Calculated properties

Ba₅Ga₂Sb in Fmmm, La_Ba center (4-fold site), site fraction 1/20 / DFT-HSE06 / density of states within about 0.4 eV of the Fermi energy 0.716 states/eV per atom
Cu₂Te₃Ti, I_Te center (next to 3 Cu and 2 Ti) in a sheet, with 16.7% iodine / DFT-r2SCAN (remark: doubtful) / work function φ 4.00 eV
WTiSn2S8 in C2/m, neutral Sn vacancy, 24-atom cell / DFT-r2SCAN / mean outward NN displacement Δr around the defect -0.313 Å / largest host-atom relaxation distance 0.839 Å
SrAl₄O₇ (strontium dialuminate) in C2/c, Cu_Al center (site 2 of 2), site fraction 1/16 / DFT-HSE06 / theoretical largest E_g near the Fermi energy 2.916 eV / theoretical ε(lowest unoccupied) − ε(highest occupied) 2.098 eV / net μ_spin per cell 2 Bohr magnetons / maximum local spin moment 1.058 Bohr magnetons [measured: SrAl4O7 (C2/c): optical gap 5.11 eV (powder, doped with 15% Dy3+, combustion synthesis, UV absorption)]
Rh₃Ta in P6₃/mmc, (0001) surface, 11.0 Å thick / optB88-vdW / density of states within about 0.2 eV of the Fermi energy 1.124 states/eV per atom
Zr2CoNi2PdGe3 in Amm2 / DFT-r2SCAN / average distance between Ni and its 10 nearest neighbours 2.655 Å
PtRhSi₂Y in Cmme, Zr_Y center, site fraction 1/6 / DFT-r2SCAN / density of states within about 0.4 eV of the Fermi energy 0.348 states/eV per atom
ordered In₀.₈Ga₀.₂As₀.₂Sb₀.₈ in R3m, (112̄0) surface, 9.0 Å thick / DFT-HSE06 / electron affinity 3.71 eV
MgZnGa4O8 in R3m, neutral Ga-on-Mg antisite, 56-atom cell, from the pure elements / optB88-vdW (remark: doubtful: it includes the strain energy of another functional's geometry) / formation energy E_f 3.44 eV
kotulskite (palladium monotelluride) / DFT-PBEsol / atomic volume 21.0 Å3/atom [measured: volume 21.17 Å³/atom (diffraction)]
InSY₃ in Cmcm, P_S center, site fraction 1/6 / DFT-r2SCAN / density of states within about 0.4 eV of the Fermi energy 0.691 states/eV per atom
AlCCo₂Y in Cmcm / HSEsol / density of states within about 0.4 eV of the Fermi energy 0.372 states/eV per atom
Ba₄PPt, (001)-cut slab, film thickness ~10 Å, plane indexed on the ordered lattice / optB88-vdW / density of states within about 0.2 eV of the Fermi energy 0.880 states/eV per atom
HgRb₆S₄ in P6₃mc, Tl_Hg center, site fraction 1/4 / vdW-DF-C09 (remark: doubtful: the moment doesn't fit the electron count, so bands are partly filled on this k-mesh) / net μ_spin per cell 0.778 Bohr magnetons / maximum local spin moment 0.147 Bohr magnetons
Cu₈InMg₃ in Cm, V_Mg (q = 0) center (next to 12 Cu, 1 In and 3 Mg), 36-atom supercell / DFT-HSE06 / density of states within about 0.4 eV of the Fermi energy 0.306 states/eV per atom
CaY₈ in I4/mmm / PET-MAD-S 1.6 (machine-learned potential) / polycrystalline shear modulus in the Voigt-Reuss-Hill approximation 15.82 GPa / VRH Young's modulus 40.84 GPa / C11 58.06 GPa / C12 12.36 GPa / C13 26.96 GPa / C33 44.26 GPa
Mo₂Si₁₀TaW₂ in I4/mmm, Sb_Si center (next to 1 Mo, 5 Si and 4 W), with 2.5% antimony / DFT-HSE06 / density of states within about 0.4 eV of the Fermi energy 0.116 states/eV per atom
Au₅CaLa₄ in P4/mmm, (101) surface, 10.8 Å thick / DFT-HSE06 / work function φ 3.23 eV
Sc3AsSeS in Imm2 / PET-OMAD-S (machine-learned potential) / bulk modulus B_0 92 GPa
ordered InGaSe₂.₅Te₀.₅ in Cm / r²SCAN+D3(BJ) / formation enthalpy -0.58 eV/atom
Al₂HfTa₂ in P4/mbm, (101) surface, 10.8 Å thick / r²SCAN+SOC (remark: doubtful: it includes the strain energy of another functional's geometry) / surface formation energy 2.47 J/m2
Nb₂PtS₈Sn in Pm, freestanding sheet, layer number N = 1 / optB88-vdW / work function φ 6.04 eV
Bi₂O₂Te (bismuth oxytelluride) in I4/mmm, Ga_Bi center, site fraction 1/10 / DFT-r2SCAN / density of states within about 0.4 eV of the Fermi energy 0.039 states/eV per atom
Ga₃N₂P in C2, (100) surface, 5.1 Å thick / DFT-r2SCAN / theoretical smallest direct gap 1.579 eV